Computed values

Ca4Ga3Si (space group Pmm2) by r2SCAN meta-GGA → enthalpy of formation -0.56 eV per atom
SnCa8Ge2 (space group C2/m, no. 12) by r2SCAN meta-GGA → enthalpy of formation -0.49 eV per atom
AuYAs2 (space group Cmce, no. 64) by r2SCAN meta-GGA → enthalpy of formation -0.83 eV per atom
Sc2VCo2 (space group C2/c) by r2SCAN meta-GGA → enthalpy of formation -0.12 eV per atom
CrZr2Si2 (space group C2/m, no. 12) by r2SCAN meta-GGA → enthalpy of formation -0.73 eV per atom
Co2SnAs (space group P21/c) by r2SCAN meta-GGA → enthalpy of formation -0.08 eV per atom
Ga16Rh3 (space group Ccce, no. 68) by r2SCAN meta-GGA → enthalpy of formation -0.30 eV per atom
Al4La5 (space group C2/m, no. 12) by r2SCAN meta-GGA → enthalpy of formation -0.38 eV per atom
VRb3Te2Se2 (space group Fmm2, no. 42) by r2SCAN+rVV10 → enthalpy of formation -1.06 eV per atom
Cr2Zr (space group Cmcm, no. 63) by r2SCAN meta-GGA → enthalpy of formation 0.14 eV per atom
TiYSi2O7 (space group C2, no. 5) by r2SCAN+U → enthalpy of formation -3.38 eV per atom
LaRuZn2 (space group P21/m) by r2SCAN meta-GGA → enthalpy of formation -0.32 eV per atom
Li2CaZrS4 (space group P2/m) by r2SCAN meta-GGA → enthalpy of formation -1.86 eV per atom
TbSO5H (space group P21/c, no. 14) by r2SCAN meta-GGA → enthalpy of formation -2.30 eV per atom
C28H24N2O4S4 (space group P-1, no. 2) by r2SCAN+rVV10 → enthalpy of formation -0.13 eV per atom
YCo4Ga8 (space group I4/mmm) by r2SCAN meta-GGA → enthalpy of formation -0.29 eV per atom
C12H12Cl4N2O4 (space group C2/c, no. 15) by r2SCAN+rVV10 → enthalpy of formation -0.31 eV per atom
ordered Cs2Mg0.5Cd0.5Pb (space group C2/m, no. 12) by r2SCAN meta-GGA → enthalpy of formation -0.27 eV per atom
InAu6Cu (space group Amm2, no. 38) by r2SCAN meta-GGA → enthalpy of formation -0.06 eV per atom
Cu12GaAl3 (space group P4/mmm) by r2SCAN meta-GGA → enthalpy of formation -0.17 eV per atom
ordered Cs1.5RbNa0.5As (space group P3m1, no. 156) by r2SCAN+rVV10 → enthalpy of formation -0.41 eV per atom
MgHfPdCu (space group F-43m) by r2SCAN meta-GGA → enthalpy of formation -0.41 eV per atom
Ag5SbSe4 (space group Cmc21) by r2SCAN meta-GGA → enthalpy of formation -0.18 eV per atom
FeCo2Ge (space group P4/mmm, no. 123) by r2SCAN meta-GGA → enthalpy of formation -0.09 eV per atom [measured: FeCo2Ge (Fm-3m): formation enthalpy = -0.1202 eV/atom (powder, 298 K, high-temperature direct synthesis calorimetry)]
V2KCs3Br9 (space group C2/m, no. 12) by r2SCAN+U+rVV10 → enthalpy of formation -1.61 eV per atom
Ga9KFr2 (space group I-4m2, no. 119) by r2SCAN meta-GGA → enthalpy of formation -0.19 eV per atom
Fe2(SeO3)3·H2O (space group P21/c, no. 14) by r2SCAN+U → enthalpy of formation -1.17 eV per atom
PtCu2O4 (space group C2/m, no. 12) by r2SCAN+U → enthalpy of formation -0.67 eV per atom
InPt9Y2 (space group P4/mmm, no. 123) by r2SCAN meta-GGA → enthalpy of formation -0.85 eV per atom
Rh2Zr3Sc2 (space group C2/m, no. 12) by r2SCAN meta-GGA → enthalpy of formation -0.52 eV per atom
LiIr (space group P-6m2) by r2SCAN meta-GGA → enthalpy of formation -0.26 eV per atom
CoZrLa (space group P4/nmm, no. 129) by r2SCAN meta-GGA → enthalpy of formation -0.12 eV per atom